In experiments on unstrained AuLaGe (P63mc), the volume is 23.45 Å³/atom (diffraction). When AuLaGe (P6_3mc, #186) ((0001)-plane biaxial strain: +1.5%) is calculated with LDA, the volume is 22.7 Å3/atom. When unstrained ZnS (F-43m) is measured, the volume is 19.84 Å³/atom (diffraction). When zinc-blende ZnS (F-43m) (-1% biaxial strain in the (001) plane) is calculated with MACE-MPA-0 (machine-learned potential), the volume is 20.1 Å3/atom. In experiments on unstrained InP (F-43m), the volume is 25.27 Å³/atom (diffraction). When zinc-blende indium phosphide (F-43m, #216) ((111)-plane biaxial strain: -0.75%) is calculated with PBEsol+D3(BJ), the volume is 24.4 Å3/atom. When B2 CoAl (Pm-3m) (at 5 GPa) is calculated with GGA-PBEsol, the volume is 11.0 Å3/atom. We ran GGA-PBE on Co6TaNb (P-6m2, #187) and found that its volume is 12.0 Å3/atom. Experiment gives unstrained Mg3NF3 (Pm-3m) a volume of 10.71 Å³/atom (diffraction). When Mg3NF3 (Pm-3m, #221) ((111)-plane biaxial strain: +1.2%) is calculated with GGA-PBEsol, the volume is 10.9 Å3/atom. Experiment gives unstrained NbN (P63/mmc) a volume of 10.55 Å³/atom (diffraction). We ran r²SCAN on δ′-niobium nitride ((0001)-plane biaxial strain: +1%) and found that its volume is 10.8 Å3/atom. We ran GGA-PBEsol on CdBeSSe (P3m1, #156) ((0001)-plane biaxial strain: -0.75%) and found that its volume is 20.3 Å3/atom. We ran GGA-PBEsol on Al3ScN4 (Cm, #8) and found that its volume is 11.3 Å3/atom. We ran PET-OMAD-S (machine-learned potential) on rock-salt BaO (Fm-3m) (at 1.5 GPa) and found that its volume is 20.5 Å3/atom. Experiment gives ZnO (P63mc) a volume of 11.90 Å³/atom (293 K, diffraction). We ran PBE+D3 on B1 zinc oxide and found that its volume is 9.9 Å3/atom. As measured, unstrained ZrO2 (P42/nmc) has a volume of 11.13 Å³/atom (diffraction). When ZrO2 (zirconia) (P4_2/nmc, #137) (+1% [110] uniaxial strain) is calculated with GGA-PBEsol, the volume is 11.2 Å3/atom. Measurements on unstrained ZrC (Fm-3m) find a volume of 12.98 Å³/atom (298 K, diffraction). We ran MACE-MPA-0 (machine-learned potential) on rock-salt zirconium carbide (+1.5% [110] uniaxial strain) and found that its volume is 13.3 Å3/atom. We ran GGA-PBEsol on GeSi2 (I-4m2, #119) and found that its volume is 21.0 Å3/atom. When L12 scandium trialuminide is calculated with GGA-PBEsol, the volume is 16.9 Å3/atom. We ran GGA-PBEsol on L21 AlCu2Hf and found that its volume is 14.4 Å3/atom. Measurements on Os (P63/mmc) find a volume of 13.98 Å³/atom (diffraction). We ran LDA on hexagonal close-packed osmium and found that its volume is 13.7 Å3/atom. In experiments on Au (Fm-3m) at ambient pressure, the volume is 16.88 Å³/atom (293 K, diffraction). We ran GGA-PBEsol on Au (gold) (Fm-3m, #225) (P = 8 GPa) and found that its volume is 16.3 Å3/atom. When Mo3Ti (P2/m, #10) is calculated with GGA-PBEsol, the volume is 15.3 Å3/atom. In experiments on unstrained AgInO2 (R-3m), the volume is 14.63 Å³/atom (diffraction). When delafossite silver indium oxide ((0001)-plane biaxial strain: +1.2%) is calculated with GGA-PBEsol, the volume is 14.9 Å3/atom. When RuMo (R-3m) is calculated with rSCAN, the volume is 14.6 Å3/atom. When AgNCO (R3m, #160) is calculated with GGA-PBE, the volume is 16.1 Å3/atom. We ran LDA on Ru2PtNi (P-6m2) and found that its volume is 12.9 Å3/atom. When NbHfC2 (P-3m1, #164) is calculated with GGA-PBE, the volume is 12.4 Å3/atom.